First-principles data

HfZrTi$_{2}$N$_{2}$ (Pm)
functional: GGA-PBEsol
heat of formation: -1.37 eV per atom

CaLi$_{2}$Zn$_{2}$ (I4/mmm)
functional: r²SCAN
remark: without LO-TO splitting
highest optical phonon frequency at Γ: 369 cm⁻¹

HgMg$_{3}$TeSe$_{3}$ (R3m)
functional: GGA-PBEsol
remark: doubtful
average high-frequency dielectric constant: 6.534
long-wavelength refractive index n$_{∞}$ averaged over polarisation directions: 2.556

Nb$_{2}$Pd (P4/nmm)
functional: PET-OMAD-S (machine-learned potential)
remark: without LO-TO splitting
highest optical phonon frequency at Γ: 224 cm⁻¹

Na$_{2}$TaBiO$_{6}$ (R3), (0001) plane strained biaxially by +0.8%
functional: GGA-PBEsol
lowest Γ-point phonon frequency excluding acoustic modes (imaginary reported as negative): 33.38 cm⁻¹
average high-frequency dielectric constant: 6.073
long-wavelength refractive index n$_{∞}$ averaged over polarisation directions: 2.464
birefringence (n$_{e}$ − n$_{o}$): 0.031

Mg$_{3}$La$_{3}$Zn$_{2}$Al (P$\bar{6}$2m)
functional: r²SCAN
room-temperature resistivity: 124.4 uOhm cm

Pb3ZnS2Se2 (R3m)
functional: HISS
V/N: 26.2 Å^3/atom

CaRuSn (P4/nmm)
functional: HSE
C33: 84.54 GPa
C44: 20.12 GPa
ν$_{VRH}$: 0.254
polycrystalline longitudinal sound velocity: 4.241 km s⁻¹
polycrystalline shear wave velocity: 2.436 km s⁻¹
elastic Debye temperature θ$_{D}$: 280.0 K

AcScWO$_{6}$ (P312)
functional: GGA-PBEsol
calculated band-gap energy: 3.34 eV

CaSnO3 (Cmcm), -2% uniaxial strain along [100]
functional: r²SCAN0
calculated band-gap energy: 5.71 eV
observed: unstrained CaSnO3 (perovskite, Pnma): optical gap 4.44 eV

ScGaO$_{3}$ (R$\bar{3}$c)
functional: GGA-PBEsol
remark: without LO-TO splitting
highest optical phonon frequency at Γ: 689 cm⁻¹

BaAuPb3 (I4mm), on the lattice of BaAuIn3
functional: GGA-PBEsol
lowest Γ-point phonon frequency excluding acoustic modes (imaginary reported as negative): 29.13 cm⁻¹

VGaF$_{6}$ (R$\bar{3}$), (0001) plane strained biaxially by +0.75%
functional: HSE12s
calculated band-gap energy: 4.97 eV

W$_{3}$Ru (Fm$\bar{3}$m)
functional: r²SCAN
DOS near E$_{F}$ (about ±0.2 eV): 1.007 states/eV per atom
mean magnitude of the group velocity on the Fermi surface: 4.253 10⁵ m/s

ordered Ba$_{0.75}$Sr$_{0.25}$O (Cmmm)
functional: vdW-DF-cx
remark: doubtful: it includes the strain energy of another functional's geometry
heat of formation: -2.93 eV per atom

chalcopyrite CuBS$_{2}$, uniaxially strained by +1% along [110], zero transverse strain
functional: r²SCAN
calculated band-gap energy: 1.94 eV
observed: CuBS2 (I-42d): optical gap 3.61 eV (at an unstated temperature, by diffuse reflectance, on a powder)

Sr$_{2}$Bi$_{2}$O$_{7}$ (Imma), [001] axis strained uniaxially by -0.8%
functional: GGA-PBEsol
strain energy: 0.469 meV per atom
stress along the uniaxial loading direction (positive for tension): -1.249 GPa

MgZn$_{2}$Se$_{3}$ (I$\bar{4}$m2)
functional: r²SCAN
lattice thermal conductivity (κ$_{xx}$ + κ$_{yy}$ + κ$_{zz}$)/3 at room temperature: 12.75 W m-1 K-1
phonon thermal conductivity perpendicular to the c-axis at room temperature: 14.29 W m-1 K-1
isotropic average of the lattice thermal conductivity tensor at room temperature in the absence of isotopic disorder: 13.42 W m-1 K-1
observed: MgZn2Se3 (alloy, P63mc): thermal conductivity 2.287 W/(m K) (295 K, photopyroelectric calorimetry)

Hf2PbSiO8 (Cmm2)
functional: GGA-PBEsol
hole effective mass m$_{h}$* harmonically averaged over directions: 2.084 m_e
G$_{Hill}$: 98.32 GPa
Young's modulus (Voigt–Reuss–Hill average): 254.9 GPa
ν$_{VRH}$: 0.296
polycrystalline longitudinal sound velocity: 6.283 km s⁻¹

KInO$_{2}$ (R$\bar{3}$m)
functional: SCAN+rVV10
V/N: 14.3 Å^3/atom

Cu2Ba2STeSe (No. 8)
functional: vdW-DF-cx
remark: doubtful
average electron effective mass: 0.54 m_e

BaLaZn$_{2}$Si$_{2}$ (P$\bar{3}$m1)
functional: rMS-RPBEl
calculated band-gap energy: 0.00 eV

Mo$_{2}$BSi (P6$_{3}$/mmc), fixed Mo$_{2}$BGe cell
functional: r²SCAN+SOC
calculated band-gap energy: 0.00 eV

Ga3AlN4 (Cm)
functional: r²SCAN
V/N: 11.8 Å^3/atom